DFT results

| crystal | symmetry | system | measured | functional | remark | theoretical smallest direct gap [eV] |
|---|---|---|---|---|---|---|
| ordered In₀.₇₅Ga₀.₂₅P | Pmm2 | under biaxial strain of -1.5% in the (001) plane | In0.75Ga0.25P (P63mc): band gap 1.6 eV (nanostructure, 10 K, photoluminescence assigned to band-to-band emission) | PBEsol | - | 0.750 |
| Al3BiAsSb | P3m1 | - | - | B3PW91 | - | 0.882 |
| ZnSn₅O₆ | Cm | - | - | LAK | - | 2.074 |
| ordered Si₀.₅Ge₀.₅ | R-3m | +1.5% biaxial (0001) strain at constant perpendicular cell length | - | PW91 | - | 0.207 |
| cubic AlN | F-43m | +1.6% biaxial (110) strain at constant perpendicular cell length | AlN (F-43m): smallest direct gap 5.93 eV (film, spectroscopic ellipsometry) | PBE | - | 3.643 |
| HgO | P3221 | +1.5% biaxial strain in the (0001) plane, other dimensions held | - | HSE06@PBE | - | 2.469 |
| MgSnS₂ | P4mm | constrained to the CdSnS₂ lattice | - | PBE | - | 0.792 |
| ZrPtS₄ | P2/m | - | - | GW (G0W0@PBE) | - | 1.540 |
| MgZnSSe | P3m1 | +2.4% biaxial strain in the (0001) plane | - | HSE06@PBE | - | 2.936 |
| ordered Ga₀.₄Al₀.₆Sb | Cm | under biaxial strain of -1.5% in the (001) plane | - | HSE06@PBE | - | 1.285 |
| SrIBr | P4/nmm | P = 1.5 GPa | SrIBr (Pnma) at ambient pressure: optical gap 5.7 eV (78 K) | GW (G0W0@PBE) | - | 4.904 |
| BiNbBr₈ | C2/m | under biaxial strain of -1.5% in the (001) plane | - | HSE06@PBE | - | 1.502 |
| cubic ZnTe | - | - | band gap 2.26 eV (298 K) | HSE06@PBE | - | 1.936 |
| TaVSe₅ | Pm | under biaxial strain of -1% in the (001) plane | - | GLLB-SC | - | 0.731 |
| ordered In₀.₅Al₀.₅P₀.₅Sb₀.₃₇₅As₀.₁₂₅ | R3m | under biaxial strain of -0.5% in the (0001) plane | - | HSE06@PBE | - | 0.813 |
| h-BN | P6₃/mmc | under biaxial strain of +1.5% in the (0001) plane | BN (hexagonal (layered), P63/mmc): smallest direct gap 6.42 eV (film, 300 K, photocurrent excitation spectroscopy) | HSE06@PBE | - | 4.729 |
| Ag2MgHgAs2S6 | P1 | - | - | r2SCAN | - | 1.849 |
| PbS | P6₃mc | - | PbS (rocksalt, Fm-3m): smallest direct gap 0.41 eV (300 K, direct) | vdW-DF2 | - | 1.120 |
| Au₂O | Pn-3m | - | - | PBEsol0 | - | 1.951 |
| CaB₂SnO₆ | R-3 | - | - | PW91 | - | 4.050 |
| ordered Al₀.₅In₀.₅CuO₂ | P-3m1 | under biaxial strain of -2.4% in the (0001) plane | - | GW (G0W0@PBE) | - | 2.509 |
| BiSbSTe₂ | R3m | - | - | LDA | doubtful: the gap is so narrow that the bands may be crossed or inverted | 0.145 |
| NaCu₃O₂ | R-3m | P = 5 GPa | - | GW (G0W0@PBE) | - | 2.561 |
| BaSnTi₂O₆ | Pmm2 | - | - | PBEsol+U | - | 1.538 |